Computed values

When Sn4C3Ge (space group R3m) (+2.4% biaxial strain parallel to (0001), zero out-of-plane strain) is calculated with DFT (LDA), the electronic density of states near the Fermi level (within about 0.2 eV) is 0.121 states/eV per atom and the average in-plane stress (tensile positive) is 5.131 GPa.

When Re3B (space group Cmcm) (-1% uniaxial strain along [100]) is calculated with DFT-r2SCAN, the atomic volume is 12 Å³/atom. Experimentally, unstrained Re3B (Cmcm) has a volume of 12.21 Å³/atom (diffraction).

When Gd3La5Ir2Pb2 (space group F-43m) is calculated with PBE+U, the formation energy is -0.5 eV/atom.

When HfZrO4 (space group Pc) is calculated with DFT-r2SCAN, the density is 8.253 g/cm3, the mean NN distance is 2.061 Å, the a-axis lattice constant is 5.043 Å, the b lattice parameter is 5.253 Å, the lattice constant c is 5.069 Å and the conventional unit-cell parameter β is 90.43 °.

We ran DFT-PBEsol on RuPtPdNi (space group Pmmm) and found that its formation energy is 0.1 eV/atom.

We ran revPBE on SnSi5C6 (space group P3m1) and found that its mh* (harmonic average over directions) is 0.614 m_0.

When AgCu3O2 (space group Cmce) (uniaxial strain ε = +2% along [100]) is calculated with DFT-PBEsol, the E(ε) − E(0) is 0.455 meV per atom and the tension-positive uniaxial stress is 0.551 GPa.

We ran DFT-PBE on Zr6Ni16Ge7 (space group Fm-3m) and found that its largest atomic spin magnetic moment is 0.000 μ_B.

When AlB3N4 (space group R3m) (at 1.5 GPa) is calculated with LAK, the mh* (harmonic average over directions) is 0.852 m_0.

When Ag2TlVO4 (space group Pmn21) is calculated with PBE+U, the atomic volume is 17 Å³/atom.

When FeB (space group Pnma) (uniaxial strain ε = -1.5% along [100]) is calculated with DFT-PBEsol, the maximum first-shell bond length around iron is 2.124 Å and the average Poisson strain is 0.537 %.

We ran r²SCAN+D3(BJ) on H4ScNF4 (space group I4/mcm) (remark: doubtful) and found that its a-axis lattice constant is 5.464 Å and its lattice constant c is 13.28 Å.

When Li3V3S5Se (space group Cm) (+1.5% biaxial strain in the (001) plane, other dimensions held) is calculated with DFT-PBEsol, the electronic density of states near the Fermi level (within about 0.4 eV) is 0.519 states/eV per atom, the E(ε) − E(0) is 3.764 meV per atom and the average in-plane stress (tensile positive) is 2.770 GPa.

When Ba2CuSe3 (space group P-6) is calculated with DFT-r2SCAN, the a-axis lattice constant is 7.510 Å, the lattice constant c is 4.845 Å, the density is 4.036 g/cm3, the mean NN distance is 2.606 Å, the shortest bond length from Ba to its first coordination sphere is 3.103 Å and the maximum first-shell bond length around barium is 3.283 Å.

When Ga4Sb3P (space group P-43m) is calculated with DFT-r2SCAN, the calculated direct gap Eg,dir is 0.455 eV.

We ran DFT (LDA) on MgCoO2 (space group P3m1) and found that its largest atomic spin magnetic moment is 2.470 μ_B.